Computed values

crystal; space group; case; method; result; lab value
Ca₃Ni₃Al; Cmcm, no. 63; -; r2SCAN; "mean imaginary relative permittivity ε″ due to interband transitions in the 800–2500 nm range 31.3; spectrally averaged (700–1350 nm) volume-normalised absorption of a small nanosphere in water 6.9 μm² per μm³; spectrally averaged (400–700 nm) volume-normalised absorption of a small nanosphere in water 22.2 μm² per μm³"; -
BaBi₂O₄; C2/m, no. 12; -; HSE06+D3; atomic volume 18.2 A^3/atom; -
AlCrW₂O₈; Cm, no. 8; -; r2SCAN+U; formation energy from the elements -2.46 eV/atom; -
CuMg₂AlSe₄; Pmn2₁, no. 31; -; r2SCAN; theoretical electronic band gap 2.02 eV; -
Mn₆Fe₇; I4/mmm, no. 139; -; r2SCAN; modulus of the electron spin polarization P(EF) 46 %; -
palladium selenate (PdSeO₄); C2/c, no. 15; -; Boltzmann equation in r2SCAN+U; "off-diagonal share of the phonon thermal conductivity at 300 K in an r2SCAN+U BTE calculation 6.09 %; ratio of κph along the most conductive direction to that along the least conductive (300 K, Boltzmann equation, r²SCAN+U) 3.97; κ_lat along the lowest-conductivity axis (T = 300 K, BTE, r²SCAN+U) 1.96 W m-1 K-1; mode-averaged phonon linewidth normalized by frequency at 300 K in r2SCAN with a Hubbard U correction 2.8 %; r2SCAN+U direction-averaged lattice thermal conductivity κL at 300 K 5.03 W m-1 K-1"; -
Bi₆TaO₁₂; R3̄, no. 148; -; r2SCAN+rVV10; "rigidity modulus 29 GPa; Young's modulus of elasticity 78 GPa"; -
chromium dinitride (CrN₂); P6₃/mmc, no. 194; -; G0W0 from r2SCAN; "theoretical min. direct gap (G0W0, incl. SOC) 0.99 eV; theoretical energy of the minimum direct gap above Eg in G₀W₀ with SO coupling 0.00 eV"; -
ZrTaN; P4/nmm, no. 129; -; r2SCAN; "frequency of the highest optical mode at q = 0 neglecting LO–TO splitting 551 cm⁻¹; min. optical phonon freq. 128 cm⁻¹; RMS phonon frequency 304 cm⁻¹"; -
HfZr₂Ni; Cmcm, no. 63; -; r2SCAN; atomic volume 19.6 A^3/atom; -
MgGa₁₀O₁₆; R3m, no. 160; (112̄0) face; r2SCAN; surface energy γ 1.45 J m⁻²; -
BeAu₂SiTe₄; I4̄, no. 82; -; r2SCAN+rVV10; κL along the highest-κ direction at 300 K (r2SCAN, BTE) 0.43 W m-1 K-1; -
Mg₂Cd₂TeSe₃; Cm, no. 8; -; r2SCAN+rVV10; magnetic moment 0.00 μ_B/atom; -
Cs4BaV6O18; R3c; -; r2SCAN+U; incompressibility 34 GPa; -
Na₄SnO₃; Cc, no. 9; -; r2SCAN+rVV10; formation energy from the elements -1.56 eV/atom; -
Sr₃Ta₂O₈; I4₁/a, no. 88; -; r2SCAN; "phonon MFP at 50% of cumulative κL at 300 K from the Boltzmann transport equation with r2SCAN 25.1 nm; proportion of heat-carrying phonon scattering due to four-phonon interactions in an r2SCAN BTE calculation at 300 K 4.7 %"; -
Sr₄Cu₂O₇; Cmmm, no. 65; -; r2SCAN+rVV10; theoretical electronic band gap 0.61 eV; -
hardystonite (Ca₂ZnSi₂O₇); -; -; r2SCAN; formation energy from the elements -3.00 eV/atom; -
BaSr₃Sn₄O₁₂; Pm, no. 6; -; r2SCAN; "rigidity modulus 81 GPa; Young's modulus of elasticity 208 GPa"; -
LaScS3; Pnma; -; r2SCAN; high-frequency dielectric constant ε∞ (r2SCAN) 7.15; -
NaCl-type calcium sulfide; -; -; HSE06+D3; "theoretical direct band gap 4.23 eV; ρ_calc 2.72 g/cm³; energy relative to competing phases -397 meV per atom"; smallest direct gap = 5.34 eV, density = 2.58 g/cm³ (oldhamite, specific gravity)
FeIr7; Fm-3m; wavelength: 633, thickness: 10; r2SCAN; "b* 2; chroma 2; total solar absorptance of a smooth, flat surface 22 %; light transmittance τv of a layer of thickness 10 nm under daylight illumination 10 %"; -
half-Heusler ZrCoSb; F-43m; -; r2SCAN; incompressibility 146 GPa; bulk modulus = 135 GPa
α-selenium dioxide; -; -; DD-r2SCANH with spin-orbit coupling; theoretical electronic band gap 6.15 eV; -
BaLaPd₂As₂; P3̄m1, no. 164; -; r2SCAN; "λ × mean-squared phonon energy from r2SCAN (SOC correction included, if any) 60 meV²; ω_log (r2SCAN, with any SOC correction) 11.8 meV; depairing current density Jd of the defect-free crystal 0.00 MA/cm²"; -
Li₅NbO₅; P1̄, no. 2; (0 1 1) face; r2SCAN; VBM depth below vacuum 5.88 eV; -
Zn₄TlP₃; R3̄m, no. 166; (0001) face; r2SCAN+rVV10; VBM depth below vacuum 3.56 eV; -
BiSc₆Te₅; C2/m, no. 12; -; r2SCAN+rVV10; "ρ_calc 6.06 g/cm³; energy relative to competing phases 63 meV per atom; E_coh per atom 4.56 eV/atom; DOS at the Fermi level 0.67 per eV per atom"; -
Sr₂CaWO₆; P2₁/c, no. 14; -; HSE06; "HSE06 lattice thermal conductivity in the a direction at 300 K from the phonon BTE 2.59 W m-1 K-1; lattice thermal conductivity κb at 300 K from HSE06 BTE calculations 2.42 W m-1 K-1; lattice part of the thermal conductivity parallel to c at 300 K (Boltzmann transport theory, HSE06 hybrid DFT) 2.64 W m-1 K-1; κ-weighted median phonon MFP (HSE06, BTE, 300 K) 26.1 nm; isotropic average of κl at 300 K in the absence of isotopic disorder (HSE06 Boltzmann transport calculation) 2.60 W m-1 K-1; HSE06-BTE ratio of four-phonon to total scattering for heat-conducting modes at T = 300 K 11.2 %"; -
Sb; Im-3m; -; r2SCAN+rVV10; formation energy from the elements 0.32 eV/atom; Sb (amorphous, IV explosive): formation enthalpy = 2.54 kcal/mol (298 K)
MoP; P-6m2; -; r2SCAN; formation energy from the elements -0.71 eV/atom; -
Ag2Ga2TeSe3; C2; -; Boltzmann equation in r2SCAN; "fraction of the phonon thermal conductivity carried by interband tunneling at 300 K (r2SCAN BTE) 14.07 %; ratio of maximum to minimum directional lattice thermal conductivity at 300 K from the Boltzmann transport equation with the r2SCAN functional 1.18; minimum over directions of the lattice thermal conductivity κl at 300 K from r2SCAN Boltzmann transport 0.74 W m-1 K-1; mean phonon Γ/ω at 300 K (r2SCAN BTE) 4.93 %; direction-averaged lattice contribution to the thermal conductivity at 300 K from Boltzmann transport theory at the r2SCAN level 0.79 W m-1 K-1"; -